Computed values

MnAl2O4 spinel in Fd-3m / DFT (PBEsol) / spin moment of Mn: 3.81 μB [experiment: ordered moment 3.3 μB (spinel, for Mn, neutron diffraction)]
BaMn2Sb2 (barium manganese antimonide) in I4/mmm / optB86b-vdW / spin moment of Mn: 3.63 μB [experiment: ordered moment 3.83 μB (for Mn, at 6 K, by neutron diffraction, on a single crystal)]
alpha-manganese molybdate / vdW-DF-cx / spin moment of Mn: 3.90 μB
Heusler Ru2MnGa in Fm-3m / vdW-DF2 / spin moment of Mn: 2.61 μB
Cs2KMnF6 (cesium potassium manganese fluoride) in Fm-3m / vdW-DF-cx / spin moment of Mn: 3.17 μB
Mn7SiO12 in I41/acd / r2SCAN+U / spin moment of Mn: 4.21 μB
2-MnP4 in P-1 / revPBE / spin moment of Mn: 0.00 μB
tetragonal dimanganese boride / r2SCAN0 / spin moment of Mn: 3.81 μB / spin moment of B: 0.46 μB
cubic potassium manganese fluoride / HSE06 hybrid DFT / spin moment of Mn: 4.25 μB [experiment: ordered moment 5.1 μB (perovskite, for Mn, neutron diffraction)]
ZnMn2O4 in I41/amd / BLYP / spin moment of Mn: 3.11 μB
Mn3Ta2O8 (manganese tantalum oxide) in I41/a / vdW-DF3-opt2 / spin moment of Mn: 4.05 μB
ScMn2 Laves phase / DFT (PBEsol) / spin moment of Mn: 0.87 μB
MnPd in Pm-3m / optB88-vdW / spin moment of Mn: 3.75 μB [experiment: MnPd (CuAuI type, P4/mmm): ordered moment 4.4 μB (for Mn, 298 K, neutron diffraction)]
perovskite rubidium manganese fluoride in Pm-3m / revPBE+D3 / spin moment of Mn: 4.20 μB
BaMn2As2 (barium manganese arsenide) in I4/mmm / r2SCAN0 / spin moment of Mn: 4.36 μB [experiment: ordered moment 3.88 μB (tetragonal ThCr2Si2-type, for Mn, 10 K, neutron powder diffraction)]
MnGeO3 (manganese metagermanate) in Pbca / r2SCAN+rVV10 / spin moment of Mn: 4.13 μB [experiment: ordered moment 4.37 μB (orthorhombic, for Mn, 1.1 K, Mn I site)]
alpha-manganese orthosilicate / HSE06 hybrid DFT / spin moment of Mn: 4.26 μB [experiment: ordered moment 5 μB (orthorhombic, for Mn, 4.2 K)]
hexagonal yttrium manganite in P63cm / revPBE / spin moment of Mn: 3.10 μB [experiment: ordered moment 3.3 μB (hexagonal, for Mn, 10 K, neutron powder diffraction)]
CaMn2O4 (calcium manganese oxide) in Pbcm / r2SCAN+D4 / spin moment of Mn: 3.18 μB [experiment: ordered moment 3.6 μB (orthorhombic, for Mn, 4.2 K)]
monoclinic bismuth manganite in C2/c / vdW-DF-cx / spin moment of Mn: 3.39 μB [experiment: BiMnO3 (monoclinic perovskite, C2): ordered moment 3.2 μB (for Mn, 20 K, neutron powder diffraction)]
Cu2MnAl Heusler alloy in Fm-3m / BEEF-vdW / spin moment of Mn: 3.55 μB [experiment: ordered moment 3.7 μB (for Mn, 77 K, neutron diffraction)]
rutile MnF2 in P42/mnm / r2SCAN+U / spin moment of Mn: 4.26 μB [experiment: ordered moment 5.12 μB (for Mn, neutron powder diffraction)]
MnGeP2 (manganese germanium diphosphide) in I-42d / r2SCAN meta-GGA / spin moment of Mn: 3.92 μB
BaMnO3 in P63mc / r2SCAN meta-GGA / spin moment of Mn: 2.40 μB [experiment: BaMnO3 (P63/mmc): ordered moment 1.31 μB (for Mn, 1.7 K, neutron powder diffraction)]
helvite (Be3Mn4Si3O12S) / optB86b-vdW / spin moment of Mn: 3.91 μB
Mn2Mo3O8 in P63mc / RPBE / spin moment of Mn: 4.04 μB / spin moment of Mo: 0.00 μB [experiment: ordered moment 4.2 μB (for Mn, 2 K, neutron powder diffraction)]
hexagonal lutetium manganite in P63cm / BLYP / spin moment of Mn: 3.06 μB [experiment: ordered moment 3.7 μB (hexagonal YMnO3 type, for Mn, neutron diffraction)]
cubic perovskite TlMnCl3 in Pm-3m / vdW-DF2 / spin moment of Mn: 4.30 μB [experiment: TlMnCl3 (phase not stated): ordered moment 4.7 μB (for Mn, 77 K)]
MnB4 (manganese tetraboride) in P21/c / r2SCAN+D4 / spin moment of Mn: 0.72 μB
MnIrSn intermetallic in F-43m / optB86b-vdW / spin moment of Mn: 3.47 μB
MnGa4 intermetallic in Im-3m / AM05 / spin moment of Mn: 0.94 μB [experiment: ordered moment 0.8 μB (for Mn, at 1.5 K, by neutron powder diffraction, on a polycrystal)]
β-MnS in F-43m / optB88-vdW / spin moment of Mn: 3.81 μB [experiment: ordered moment 5 μB (β, for Mn, 4.7 K)]